Calculated properties

Task: estimate the HISS result for VCo3Al2 (P4/mmm) (+1.2% uniaxial strain along [001]) (remark: doubtful).
Answer: mean atomic volume 12.3 Å^3/atom

Q: What does PET-MAD-S 1.6 (machine-learned potential) give for ordered Ba0.5Ca0.5Te (R3m, No. 160)?
A: The mean atomic volume is 37.8 Å^3/atom.

Task: estimate the r²SCAN+D3(BJ) result for GaAl2Zn6V3 (C2/m, No. 12) (external pressure of 8 GPa).
Answer: mean atomic volume 12.8 Å^3/atom

Q: What does PBEsol give for KC (P-62m, No. 189)?
A: The mean atomic volume is 23.1 Å^3/atom.
In experiments on KC (C2/m), the volume is 32.07 Å³/atom (diffraction).

Task: estimate the PBEsol result for RuRh2Pt (I-4m2) (+0.5% uniaxial strain along [001]).
Answer: mean atomic volume 13.8 Å^3/atom

Task: estimate the r²SCAN result for ZnMg2N2 (I4/mmm, No. 139).
Answer: mean atomic volume 11.8 Å^3/atom

Task: estimate the HSE06 result for ordered MgS0.25Se0.75 (Cm, No. 8).
Answer: mean atomic volume 25.4 Å^3/atom

Task: estimate the r²SCAN+rVV10 result for Mo2WSe2Te4 (P3m1, No. 156) (-1% (0001) biaxial strain).
Answer: mean atomic volume 24.2 Å^3/atom

Task: estimate the HSEsol+SOC result for PbHOBr (P63mc, No. 186).
Answer: mean atomic volume 19.5 Å^3/atom

Q: What does PET-OMat-S (machine-learned potential) give for InGaSTe2 (Cc) (-1.5% biaxial strain in the (001) plane)?
A: The mean atomic volume is 32.1 Å^3/atom.

Q: What does mBEEF give for Ir4As4TeSe3 (R3)?
A: The mean atomic volume is 17.8 Å^3/atom.

Q: What does r²SCAN+D3(BJ) give for MoSTe (P-6m2, No. 187)?
A: The mean atomic volume is 21.3 Å^3/atom.